DFT results

[DFT (PBE)] plumbous chloride [P4₂/mnm]: ρ_calc = 4.453 g cm⁻³, average distance from each atom to its closest neighbor = 2.923 Å, unit-cell edge length a = 6.817 Å, c = 4.463 Å, average distance from the Cl site to its 3 nearest neighbors = 2.927 Å [experiment: PbCl2 (cotunnite, Pnma): density = 5.8 g/cm³ (298 K)]
[PBE+D3(BJ)] gallium monosulfide [F-43m]: ρ_calc = 3.415 g cm⁻³, average distance from each atom to its closest neighbor = 2.524 Å, unit-cell edge length a = 5.828 Å, minimum nearest-neighbour distance for Ga = 2.524 Å [experiment: GaS (hexagonal (lamellar), P63/mmc): density = 3.86 g/cm³]
[DFT (PBEsol)] CrMoN₂ [P-3m1], ordered P-3m1 structure with 25% unlike-atom pairs (remark: doubtful: the cells may differ in a second way, such as a distortion that only some of them made, so their differences needn't come from the stated change): ρ_calc = 8.238 g cm⁻³, average distance from each atom to its closest neighbor = 2.053 Å
[DFT (PBEsol)] Ni₄TiSiO₈ [F-43m], uniaxially strained by +1.6% along [001]: ρ_calc = 5.360 g cm⁻³, average distance from each atom to its closest neighbor = 1.824 Å, shortest bond length from O to its first coordination sphere = 1.675 Å, distance from oxygen to the furthest atom in its first coordination sphere = 2.017 Å, average transverse strain = -0.526 %
[DFT (PBE)] Co₂NiAl₆ [P-3m1]: ρ_calc = 4.120 g cm⁻³, average distance from each atom to its closest neighbor = 2.446 Å, unit-cell edge length a = 4.001 Å, c = 9.842 Å, average Al-site bond length (first coordination sphere) = 2.578 Å
[DFT (PBEsol)] FeNi [R-3m]: ρ_calc = 8.820 g cm⁻³, average distance from each atom to its closest neighbor = 2.473 Å, unit-cell edge length a = 2.473 Å, c = 12.21 Å, average distance from the Ni site to its 12 nearest neighbors = 2.480 Å [experiment: FeNi (tetrataenite, P4/mmm): density = 8.275 g/cm³ (calculated from cell)]
[r2SCAN meta-GGA] zinc silicon nitride [P2₁/c], 5 GPa: ρ_calc = 4.780 g cm⁻³, average distance from each atom to its closest neighbor = 1.786 Å, minimum nearest-neighbour distance for Zn = 1.950 Å
[DFT (PBEsol)] InGa2P2Sb [Imm2]: ρ_calc = 4.994 g cm⁻³, average distance from each atom to its closest neighbor = 2.437 Å, unit-cell edge length a = 4.064 Å, b = 12.36 Å, c = 5.797 Å, average distance from the P site to its 4 nearest neighbors = 2.433 Å
[DFT (PBEsol)] PdAu₂CdZn₄ [R-3m]: ρ_calc = 11.85 g cm⁻³, average distance from each atom to its closest neighbor = 2.636 Å, unit-cell edge length a = 4.414 Å, c = 21.79 Å, average distance from the Pd site to its 8 nearest neighbors = 2.643 Å
[DFT (PBEsol)] NiP2O6 [P-31m] (remark: not the ground state): ρ_calc = 4.741 g cm⁻³, average distance from each atom to its closest neighbor = 1.744 Å, unit-cell edge length a = 4.484 Å, c = 4.358 Å, average distance from the P site to its 6 nearest neighbors = 1.703 Å
[DFT (PBEsol)] CeRuSi [P4/nmm]: ρ_calc = 7.780 g cm⁻³, average distance from each atom to its closest neighbor = 2.613 Å, unit-cell edge length a = 4.157 Å, c = 6.651 Å, average distance from the Ru site to its 4 nearest neighbors = 2.428 Å [experiment: a = 4.197, c = 6.894 Å (diffraction)]
[rev-vdW-DF2] GePbCSn [R3m]: ρ_calc = 7.032 g cm⁻³, average distance from each atom to its closest neighbor = 2.358 Å, unit-cell edge length a = 4.057 Å, c = 20.41 Å, average distance from the Pb site to its 3 nearest neighbors = 2.444 Å
[r2SCAN meta-GGA] Ta2SiGe [Immm]: ρ_calc = 11.89 g cm⁻³, average distance from each atom to its closest neighbor = 2.586 Å, unit-cell edge length a = 3.591 Å, b = 4.755 Å, c = 7.570 Å, average distance from the Ta site to its 12 nearest neighbors = 2.877 Å
[DFT (PBEsol)] Pd [Fm-3m], -1% biaxial strain in the (110) plane: ρ_calc = 12.26 g cm⁻³, average distance from each atom to its closest neighbor = 2.711 Å, shortest bond length from Pd to its first coordination sphere = 2.711 Å, distance from palladium to the furthest atom in its first coordination sphere = 2.772 Å, perpendicular strain ε⊥ along the (110) normal = 1.223 % [experiment: unstrained Pd (cubic, Fm-3m): density = 12 g/cm³ (293 K)]
[r2SCAN meta-GGA] NbTa₅C₆ [P-3m1]: ρ_calc = 13.30 g cm⁻³, average distance from each atom to its closest neighbor = 2.228 Å, unit-cell edge length a = 3.155 Å, c = 15.49 Å, average distance from the Nb site to its 6 nearest neighbors = 2.249 Å
[DFT (PBEsol)] Zr₂SiO₃ [P-6m2]: ρ_calc = 5.536 g cm⁻³, average distance from each atom to its closest neighbor = 2.266 Å, unit-cell edge length a = 3.053 Å, c = 9.606 Å, average distance from the Si site to its 14 nearest neighbors = 2.950 Å
[DFT (PBEsol)] stannite-type Cu₂HgSnSe₄: ρ_calc = 6.532 g cm⁻³, average distance from each atom to its closest neighbor = 2.453 Å, unit-cell edge length a = 5.825 Å, c = 11.42 Å, average distance from the Se site to its 4 nearest neighbors = 2.512 Å [experiment: density = 6.514 g/cm³ (tetragonal, calculated from X-ray lattice parameters), a = 5.829, c = 11.418 Å (tetragonal, XRD)]
[DFT (PBE)] BiSbN₂Cl₂ [Cmmm]: ρ_calc = 5.832 g cm⁻³, average distance from each atom to its closest neighbor = 2.365 Å, unit-cell edge length a = 7.306 Å, b = 10.24 Å, c = 3.272 Å, average distance from the Sb site to its 4 nearest neighbors = 2.109 Å
[DFT (PBE)] CuCdSn₂O₆ [R3]: ρ_calc = 6.694 g cm⁻³, average distance from each atom to its closest neighbor = 2.098 Å, unit-cell edge length a = 5.473 Å, c = 14.61 Å, average distance from the Cu site to its 6 nearest neighbors = 2.180 Å
[PBE+D3(BJ)] ZrPtP₂I₂ [Pm]: ρ_calc = 7.148 g cm⁻³, average distance from each atom to its closest neighbor = 2.615 Å, unit-cell edge length a = 4.245 Å, b = 4.049 Å, c = 8.144 Å, β angle of the conventional unit cell = 92.40 °
[DFT (PBE)] AuCuHgI4 [P222]: ρ_calc = 6.124 g cm⁻³, average distance from each atom to its closest neighbor = 2.708 Å, unit-cell edge length a = 6.257 Å, b = 6.441 Å, c = 6.519 Å, average distance from the Au site to its 4 nearest neighbors = 2.837 Å
[DFT (PBEsol)] tetragonal WSi2 [I4/mmm]: ρ_calc = 9.953 g cm⁻³, average distance from each atom to its closest neighbor = 2.595 Å, unit-cell edge length a = 3.201 Å, c = 7.815 Å, average distance from the W site to its 10 nearest neighbors = 2.609 Å [experiment: density = 9.8 g/cm³, a = 3.2, c = 7.81 Å (C11b)]
[DFT (PBE)] MgZnO₂ [Cm], P3m1-ordered: ρ_calc = 4.114 g cm⁻³, average distance from each atom to its closest neighbor = 1.996 Å
[DFT (PBEsol)] CuBiS₂ [Amm2]: ρ_calc = 7.143 g cm⁻³, average distance from each atom to its closest neighbor = 2.486 Å, unit-cell edge length a = 3.568 Å, b = 3.588 Å, c = 12.23 Å, average distance from the Bi site to its 8 nearest neighbors = 2.904 Å [experiment: CuBiS2 (emplectite, Pnma): density = 6.38 g/cm³ (298 K)]